Simulation summary

triclinic Ag1 Cd1 Li1 Se3 Si1 Te1 (#1) / DFT-r2SCAN / lowest optical phonon at the zone centre (negative if imaginary): 35.86 cm⁻¹
rhombohedral Hf2 In1 N1 (#160) / DFT-PBEsol / formation energy: -1.12 eV/atom
HfZrSe10 (Amm2) / revTPSS / theoretical band gap: 0.00 eV
rhombohedral ordered In₀.₂₅Ga₀.₇₅Te₀.₅Se₀.₅ (#160) / DD-r2SCANH+SOC / theoretical smallest direct gap: 0.937 eV
rhombohedral Ge1 Na1 P1 (#160) / SevenNet-l3i5+D3(BJ) (machine-learned potential) / lowest optical phonon at the zone centre (negative if imaginary): 114.8 cm⁻¹
rhombohedral As2 In5 N1 P2 (#160), at p = 3 GPa / DFT-r2SCAN / lattice constant a: 4.052 Å / lattice constant c: 50.00 Å / density: 5.604 g/cm³ / mean distance to the nearest neighbour: 2.435 Å / shortest distance from In to its first shell of neighbours: 2.148 Å / longest distance from In to its first shell of neighbours: 2.593 Å
monoclinic ordered BBr₀.₅I₂.₅ (#6), at p = 2 GPa / optB88-vdW / theoretical band gap: 2.18 eV
tetragonal Ga1 La1 Pt2 Ti1 (#119) / DFT-r2SCAN / resistivity times mean free path, ρλ (along c): 55.24 10⁻¹⁶ Ω m²
orthorhombic Al6 Ga3 Hf2 Zr1 (#69), ε_biax = +1.6% in the (001) plane, all other strains zero / PET-MAD-S 1.6 (machine-learned potential) / lowest optical phonon at the zone centre (negative if imaginary): 66.37 cm⁻¹
orthorhombic selenium oxydifluoride (SeOF₂) (#29), at p = 4 GPa / PET-OMAD-S+D3(BJ) (machine-learned potential) (remark: without LO-TO splitting) / highest zone-center phonon frequency: 866 cm-1
chalcopyrite-type ZGP, -1.5% (001) biaxial strain / SCAN / volume: 19.5 Å³/atom; vs experiment: unstrained ZnGeP2 (I-42d): volume = 20.05 Å³/atom (diffraction)
orthorhombic titanium(IV) sulfide (TiS₂) (#60) / GFN1-xTB (tight binding) (remark: doubtful: the gap is so narrow that the bands may be crossed or inverted) / theoretical smallest direct gap: 0.141 eV